First-principles data

## SnCdSeTe (space group Pm), fixed SnZnSeTe cell
HISS results
remark: doubtful
calculated minimum vertical band gap: 1.139 eV

## BaZnO₂ (space group Cmcm)
M06-SX results
calculated minimum vertical band gap: 4.149 eV

## PbLaAuSeTe2 (space group Cmcm)
PBEsol results
calculated minimum vertical band gap: 0.725 eV

## delafossite AgAlO2 (space group R-3m), at 3 GPa
HSE06 results
calculated minimum vertical band gap: 4.173 eV

## MgCu2SiSe4 (space group Pmn21)
HISS+SOC results
calculated minimum vertical band gap: 2.576 eV

## NaBiTi2O6 (space group P4mm)
LDA results
remark: doubtful: it relaxed to a cell whose proportions differ from the given one's by over 8%
calculated minimum vertical band gap: 2.438 eV
measured: NaBiTi2O6 (alloy, R3c): band gap 3.26 eV (diffuse reflectance)

## TiSiC₂ (space group P4̄m2), uniaxially strained by +2.4% along [100], zero transverse strain
PBEsol results
calculated minimum vertical band gap: 0.430 eV

## Na₂In₂TeSe₃ (space group C2), fixed Ag₂In₂TeSe₃ cell
B1WC results
calculated minimum vertical band gap: 2.443 eV

## CdHgS₂ (space group P3m1)
HISS results
calculated minimum vertical band gap: 1.546 eV

## InAl₄PAs₄ (space group R3m), [0001] axis strained uniaxially by +0.75%
HISS results
calculated minimum vertical band gap: 2.216 eV

## α-PbO2-type GeO₂ (space group Pbcn)
revM06 results
calculated minimum vertical band gap: 6.413 eV
measured: GeO2 (rutile, P42/mnm): band gap 4.68 eV (10 K, optical absorption)

## CaZnO2 (space group P4/mmm)
HSE06 results
remark: doubtful
calculated minimum vertical band gap: 1.412 eV

## NaSnCl3 (space group Cmc21), on the lattice of NaSnBr3
HSE06 results
calculated minimum vertical band gap: 3.672 eV

## Ga3AlPAs3 (space group P3m1), -2% biaxial strain in the (0001) plane
r²SCAN+D4 results
calculated minimum vertical band gap: 1.594 eV

## Pb2Sn2HgS5 (space group Cm), +0.75% biaxial strain in the (010) plane
RS-DDH+SOC results
calculated minimum vertical band gap: 0.801 eV

## MgZn₂As₂ (space group P3̄m1), fixed MgZn₂P₂ cell
TM results
remark: doubtful: the cell isn't fully relaxed
calculated minimum vertical band gap: 1.413 eV

## NaSc2BiO6 (space group R3), at 4 GPa
HSE06 results
calculated minimum vertical band gap: 3.645 eV

## AgSc₂AsSe₂ (space group I4̄m2)
PBE0 results
calculated minimum vertical band gap: 3.122 eV

## RbAu₃Si (space group R3m), under biaxial strain of +0.5% in the (112̄0) plane
HISS results
calculated minimum vertical band gap: 0.267 eV
energy difference ΔE with respect to the unstrained lattice: 0.343 meV per atom
direction-averaged in-plane stress σip (positive for tension): 0.470 GPa

## Al₃B₂As₅ (space group Imm2), fixed Ga₃B₂As₅ cell
HSEsol results
calculated minimum vertical band gap: 1.378 eV

## YOBr (space group P4/nmm)
LDA results
calculated minimum vertical band gap: 4.246 eV

## BaYBS4 (space group C2/m)
DD-RSH-CAM+SOC results
calculated minimum vertical band gap: 3.076 eV

## Ca2OS (space group R-3m)
DD-RSH-CAM results
calculated minimum vertical band gap: 4.763 eV

## Al₂BPAs₂ (space group P3m1), under biaxial strain of -1% in the (0001) plane
HSE06 results
calculated minimum vertical band gap: 1.194 eV